Calculated properties

* B4SbP3 (space group P-43m), neutral P-on-B antisite, 32-atom cell, from the pure elements: PBE formation enthalpy 2.77 eV
* YScAlN3 (space group P3m1), (11-20) surface, 6.4 Å film: PBE E_vac − E_CBM 1.72 eV
* W₃MoSe₅Te₃ (space group P3m1), neutral vacancy on the tellurium sublattice (site 1 of 3), periodic cell with 36 atoms: HSE06@PBE theoretical widest band gap in the vicinity of the Fermi level 0.889 eV, theoretical HOMO-LUMO gap 0.889 eV
* In₂GaAl₂P₅ (space group R3m): optB88-vdW theoretical widest band gap in the vicinity of the Fermi level 1.046 eV, theoretical HOMO-LUMO gap 1.046 eV
* MoReS₂Se₂ (space group P1), neutral native molybdenum interstitial, periodic cell with 24 atoms: PBE+D3(BJ) (remark: doubtful: the cells may differ in a second way, such as a distortion that only some of them made, so their differences needn't come from the stated change) N(E) within ~0.4 eV of EF 0.445 states/eV per atom
* (001) AuAg₃ surface (space group C2/m), 4.9-Å-thick slab: LDA theoretical E_gap 0.00 eV
* ZnSiN2 (space group Cm), under +3% of biaxial strain in the (11-20) plane (on the ordered crystal's own axes): PBE unit-cell parameter a 5.482 Å, lattice parameter b 3.025 Å, cell length c 5.429 Å
* (100) TiGeO₄ surface (space group Cmmm), 12.8-Å-thick slab: PBEsol average distance from each atom to its closest neighbor 1.851 Å, slab thickness d between the centres of the outermost atoms 12.23 Å, separation of the closest pair of atoms 1.794 Å
* Al2CO (space group P-6m2), (11-20) surface, 5.2 Å film: PBEsol E_vac − E_CBM 3.12 eV
* InSbTeSe₂, isolated sheet: HSE06 (remark: doubtful: it includes the strain energy of another functional's geometry) mixing energy relative to isostructural InSbTe₃ and InSbSe₃ sheets 25.66 meV atom⁻¹
* InGa3O6 (space group R3): PBE unit-cell parameter a 5.197 Å, cell length c 13.90 Å, D_calc 6.435 g/cc, average distance from each atom to its closest neighbor 1.978 Å, mean Ga–neighbor distance (6 nearest neighbors) 2.044 Å
* Ti₃CN₂ (space group Immm), neutral vacancy on the carbon sublattice, 30 atoms per supercell, pure elements as reference: PBEsol formation enthalpy 0.84 eV
* SiGeC₂ (space group P4̄m2), neutral vacancy on the carbon sublattice (next to 4 Si), 32 atoms per supercell, pure elements as reference: PBEsol formation enthalpy 4.16 eV
* RuAl2N3 (space group Pmmn): PBE N(E) within ~0.4 eV of EF 0.323 states/eV per atom
* ZrMo₃Se₃Te₅ (space group Pm), isolated sheet, 2-layer-thick film: PBE+D3(BJ) N(E) within ~0.2 eV of EF 0.441 states/eV per atom
* Mo₄Se₄TeS₃ (space group Cm), arsenic incorporated on the selenium sublattice (site 1 of 4), 1 out of 8: r2SCAN+rVV10 theoretical widest band gap in the vicinity of the Fermi level 0.474 eV, theoretical HOMO-LUMO gap 0.000 eV
* (001) δ′-Ti₂N surface, 11.0-Å-thick slab: PBE workfunction 3.52 eV
* Ni2GeSi (space group Pmc21), (010) surface, 16.9 Å film: r²SCAN N(E) within ~0.2 eV of EF 0.401 states/eV per atom
* GaAl₃O₆ (space group R3), neutral vacancy on the aluminum sublattice (site 3 of 3), periodic cell with 40 atoms: PBE total spin magnetic moment of the cell 3 μ_B, highest spin magnetic moment among all atomic sites 0.362 μ_B
* HfSTe (space group P3m1), isolated sheet, 4-layer-thick film: PBE+rVV10L theoretical E_gap 0.00 eV
* Ge₂SiC (space group R3m), antimony incorporated on the silicon sublattice, 1 out of 7: LDA unit-cell parameter a 3.575 Å, cell length c 17.75 Å, d_avg (doped site to nearest atom) 2.150 Å, volume change per atom 3.198 %
* Cd₅HgSe₂Te₄ (space group P3m1), bismuth incorporated on the selenium sublattice (site 2 of 2), 1 out of 6: r²SCAN highest spin magnetic moment among all atomic sites 0.341 μ_B
* RuB2 (space group Pmmn), Mn substituting for Ru, 1 in 8: SevenNet-0 (machine-learned potential) substitution energy 0.36 eV
* (112̄0) NiAl₃ surface (space group R3̄m), 4.2-Å-thick slab: PBEsol N(E) within ~0.2 eV of EF 0.650 states/eV per atom
* Ta₅Al₂C₃ (space group R3̄m): PET-OMat-S (machine-learned potential) heat of formation -0.58 eV atom⁻¹
* Hf2Ti2C3N (space group R3m): PET-OMAD-S (machine-learned potential) heat of formation -1.22 eV atom⁻¹
* CoNbO4 (space group C2/m), (100) surface, 5.8 Å film: BLYP ionization potential 6.72 eV
* ZrTa₄C₅ (space group I4/m), neutral interstitial oxygen atom, periodic cell with 30 atoms: PBE N(E) within ~0.4 eV of EF 0.274 states/eV per atom
* (001) Ta₃Ge₄Si₂ surface (space group C2), 6.7-Å-thick slab: PBEsol (remark: doubtful) N(E) within ~0.2 eV of EF 0.695 states/eV per atom
* SnS (space group Pnma): PBEsol theoretical E_gap 0.60 eV; vs experimental value: band gap = 1.01 eV (powder, diffuse reflectance spectroscopy)
* orthorhombic Cu2GeSe3 (space group Imm2), (010) surface, 11.9 Å film: r2SCAN+rVV10 (remark: doubtful: it includes the strain energy of another functional's geometry) E_surf 0.44 J m-2
* Na₂CdPb (space group F4̄3m), neutral vacancy on the cadmium sublattice, periodic cell with 32 atoms: PBE+D3(BJ) N(E) within ~0.4 eV of EF 0.246 states/eV per atom